Simulation summary

- Mn₃GeC (space group R3̄m), substitutional Al impurity at the Ge site (AlGe), 1 of 7 replaced: PET-OMat-S (machine-learned potential) substitution energy E_sub -0.75 eV
- TiZrS₄ (space group P2/m), 2D sheet, number of layers: 1: r²SCAN E_vac − E_VBM 6.40 eV
- Al₂CuNi₂Ti (space group Amm2): HSE06 DOS within ~0.2 eV of EF 0.469 states/eV per atom
- Hg₂Cd₂S₃Te (space group Pm), substitutional Ga impurity at the Hg site (GaHg) (next to 3 S and 1 Te), 1 of 8 replaced: TPSS (remark: doubtful: it includes the strain energy of another functional's geometry) substitution energy E_sub -0.35 eV
- CoCr₃Te₈ (space group C2/m): HSE06 calculated band gap 0.00 eV
- ZnHgS₂ (space group Pm), neutral Zn-on-Hg antisite defect (ZnHg) (site 3 of 3), supercell of 24 atoms: LDA calculated largest energy gap near the Fermi level 0.408 eV, calculated energy of the lowest unoccupied state relative to the highest occupied state 0.408 eV
- ScRbCs₂F₆, thin (110)-oriented layer, approximately 13 Å thick, indexed in the ordered unit cell, with Cl on the outermost F sites: HISS+SOC calculated Eg^dir 5.231 eV
- Sn₂Ge₃SeTe₄(112̄0) surface (space group R3m), 8.5 Å thin film: rev-vdW-DF2 electron affinity (EA) 4.18 eV
- CuBaF₆ (space group R3̄m): SevenNet-l3i5 (machine-learned potential) mean atomic volume 14.3 Å^3/atom
- Sc₉Mg₃O₂ (space group P3̄m1), substitutional Cd impurity at the Mg site (CdMg) (site 2 of 2), 1 of 6 replaced: r²SCAN substitution energy E_sub -0.80 eV
- Pd₂TeSe₆(0001) surface (space group P3̄1m), 19.4 Å thin film: HSE06 calculated band gap 0.00 eV
- BiCu₄P₁₀ (space group R3m), substitutional Ge impurity at the Bi site (GeBi), 1 of 4 replaced: HSE06 DOS within ~0.4 eV of EF 0.133 states/eV per atom
- AlInSe₂(112̄0) surface (space group R3m), 3.7 Å thin film: PBEsol calculated Eg^dir 0.808 eV
- Sn₃Si₃CGe₅ (space group Cm), neutral Sn-on-Si antisite defect (SnSi) (site 1 of 3), supercell of 36 atoms: r²SCAN max. displacement of host atoms 0.214 Å
- PdSrSb(100) surface (space group I4₁md), 9.0 Å thin film: PBEsol DOS within ~0.2 eV of EF 0.634 states/eV per atom
- ZnBeS₂ (space group Pna2₁), neutral Zn vacancy (VZn), 32-site supercell, all Δμ = 0 relative to the elemental phases: r²SCAN formation energy E_f 4.73 eV
- GaPtV(110) surface (space group I4mm), 9.8 Å thin film: HISS calculated band gap 0.00 eV
- Sc₃GeS₂ (space group P3̄m1): PBEsol DOS within ~0.4 eV of EF 0.472 states/eV per atom, modulus of rigidity (Hill average) 53.69 GPa, Hill-averaged Young's modulus 135.4 GPa, elastic modulus C11 155.3 GPa, elastic modulus C12 54.15 GPa, elastic modulus C13 71.23 GPa
- BiLiF₄ (space group I4₁/a): SevenNet-0 (machine-learned potential) mean atomic volume 13.6 Å^3/atom [measured: volume = 13.25 Å³/atom (diffraction)]
- Ti3NbGe5Si3 (space group P2), neutral Nb-on-Ge antisite (next to 8 Ge, 2 Nb, 1 Si and 3 Ti), 36-atom cell, from the pure elements: TM (remark: doubtful: it includes the strain energy of another functional's geometry) formation energy E_f 1.58 eV
- NbRh, (001) film, about 11 Å thick: HISS E_vac − EF 4.35 eV
- δ′-NbN (space group P63/mmc), Sb substituting for Nb, 1 in 18: r²SCAN+SOC DOS within ~0.4 eV of EF 0.222 states/eV per atom
- YbMgSn (space group P-62m), (10-10) surface, 19.5 Å film: HSE06 calculated band gap 0.00 eV
- In₈PAs₇ (space group R3m), substitutional Zn impurity at the In site (ZnIn) (site 8 of 8), 12.5% Zn-doped: BEEF-vdW calculated energy of the lowest unoccupied state relative to the highest occupied state 0.000 eV